Compound  Space group  Case  Method  Remark  Theoretical band gap [eV]  experiment
ZnCdSe2  #156  lattice parameters set to CdZnS2 values  HSE06@PBE  -  1.92  unstrained ZnCdSe2 (alloy, F-43m): band gap = 2.1 eV (experimental value quoted from Adachi's 2009 compilation)
WC  F-43m  -  PBE  -  0.00  WC (P-6m2): band gap = 0 eV (a metal, no gap)
stannite SnZnCu2S4  -  uniaxial strain ε = -1.6% along [001]  LDA  -  0.15  -
BiNbLi2O6  #146  -  HSE06@PBE  -  2.94  -
Ge4SSeTe2  #6  (010) in-plane biaxial strain of -0.5%  HSE06  -  0.31  -
SnSi3  R3  on the lattice of GeSi3  PBE  doubtful: the gap is so narrow that the bands may be crossed or inverted  0.04  -
B2 AuZn  Pm-3m  -  BLYP  -  0.00  band gap = 0 eV (CsCl type, a metal, no gap)
cubic diamond (C)  -  (001) in-plane biaxial strain of -1.5%  LDA  -  4.11  unstrained C (diamond, Fd-3m): band gap = 5.4 eV (300 K)
AlGaIn2O6  #146  at 10 GPa  PBE0  -  4.62  -
FePb2I6  #225  -  r2SCAN  -  0.24  -
SnVS4  #164  -  vdW-DF  -  0.00  -
InS  #187  (0001) in-plane biaxial strain of +3%  r2SCAN+rVV10  -  0.59  unstrained InS (Pnnm): band gap = 1.9 eV (single crystal, 300 K, optical measurements)
NiCoI4  #12  (100) in-plane biaxial strain of +1%  rev-vdW-DF2  -  0.00  -
TaNb2C3  P-6m2  -  r2SCAN  -  0.00  -
ZrPCl  #156  (0001) in-plane biaxial strain of -1.6%  LDA  -  1.55  -
MoHfLi2O6  #5  (010) in-plane biaxial strain of -1.6%  PBE  -  2.58  -